Simulation summary

compound	space group	functional	remark	calculated bandgap [eV]	experiment
Ba3CaSb2	Immm	HSE06	-	0.00	-
La6Si2BiTe3	C2/m	r2SCAN+rVV10	-	0.00	-
CsBaCrF6	Imma	HSE06	-	4.69	-
PuCl2F2	Cmmm	HSE06	-	2.97	-
KCdZnCl5	C2/c	HSE06	-	4.91	-
KLi3Th2Se6	C2/m	HSE06	-	2.47	-
Sr2CaNpO6	P2_1/c	HSE06	-	4.24	-
LuTaO4	I41/a	HSE06	-	6.04	-
FeCoSn2	P2/m	r²SCAN	-	0.00	-
FeRh3	I4/mmm	r²SCAN	-	0.00	-
BaLaRh2Sb2	P-3m1	r2SCAN+rVV10	-	0.00	-
PmPdSbO6	P-31c	HSE06	4f levels left out	3.60	-
MgGeO3	P2_1/m	r2SCAN+rVV10	-	3.86	MgGeO3 (Pbca): optical gap = 5.68 eV (polycrystal, 295 K, diffuse reflectance)
Ba3CuTi2O8	C2/m	HSE06	-	3.89	-
Ba2CaCl6	Immm	r2SCAN+rVV10	-	5.61	-
Ce4TiO4Se4	C2/m	HSE06	-	0.79	-
K2ReCl5F	I4mm	HSE06	-	2.88	-
C14H10S5	P-1	r2SCAN+rVV10	-	2.26	-
Ba2Au2BiAs	P-6m2	HSE06	-	0.00	-
Mn2HfS4	P4_122	HSE06	-	1.39	-
NiPd14Cu	Amm2	r²SCAN	-	0.00	-
CdSiTeO6	P-31c	HSE06	-	4.38	-
La3PtTe2	I4/mmm	HSE06	-	0.00	-
YBiGeO5	Pbca	HSE06	-	4.85	-